Crystal; Space group; Case; Method; Remark; Result; measured
Ga2AlB2P5; No. 160; R3m order with 29% unlike pairs; PET-OMAD-S (machine-learned potential); -; mean atomic volume 16.5 Å3/atom; -
B1 NaF; -; +1.6% biaxial strain in the (001) plane; GGA-PBEsol; -; "frequency of the lowest Γ-point optical mode (negative values denote imaginary frequencies) 213.9 1/cm; average ε_∞ 1.877; orientationally averaged refractive index in the long-wavelength limit 1.370; refractive index difference n_e − n_o -0.004"; unstrained NaF (Fm-3m): electronic permittivity = 1.74, refractive index = 1.3319 (at 405 nm)
BaSrAl2F10; C2; -; HSE; -; mean atomic volume 15.6 Å3/atom; -
In5BP4Sb2; No. 6; -; r²SCAN; -; "density 5.120 g/cm3; mean nearest-neighbor separation 2.420 Å; lattice parameter along the a axis 7.291 Å; b-axis lattice constant 4.157 Å; lattice parameter c 10.19 Å; interaxial angle β in the conventional cell 90.60 deg"; -
NbRuIrCu; No. 47; -; optB88-vdW; -; calculated VBM–CBM gap 0.00 eV; -
Rb6H4ClF; C2/m; on the lattice of K6H4ClF; GGA-PBEsol; -; electron effective mass m* 0.54 m₀; -
LaAu; No. 221; -; r²SCAN; -; calculated VBM–CBM gap 0.00 eV; -
C4H10N4O2; No. 2; at 1 GPa; HSE06+BSE; doubtful: the cells may differ in a second way, such as a distortion that only some of them made, so their differences needn't come from the stated change; "E_b (lowest direct exciton) 1.847 eV; lowest bright exciton energy 5.168 eV"; -
ZrNb3Pt8; No. 71; -; SevenNet-l3i5 (machine-learned potential); -; "isotropic shear modulus μ (Hill approximation) 46.12 GPa; polycrystalline Young's modulus (Hill) 129.2 GPa; ν (Hill average) 0.401; longitudinal sound speed in the polycrystalline material 4.202 km s⁻¹; transverse acoustic velocity v_T in polycrystalline form 1.709 km s⁻¹; θ_D^el 224.4 K"; -
MgCdSn2O4; No. 65; on the lattice of MgCdZn2O4; GGA-PBEsol; -; calculated VBM–CBM gap 0.00 eV; -
C4H8N2Se4; No. 12; -; r²SCAN; doubtful: it includes the strain energy of another functional's geometry; E_form 0.06 eV per atom; -
KBaSrO6At; F-43m; -; r²SCAN; -; E_form -1.78 eV per atom; -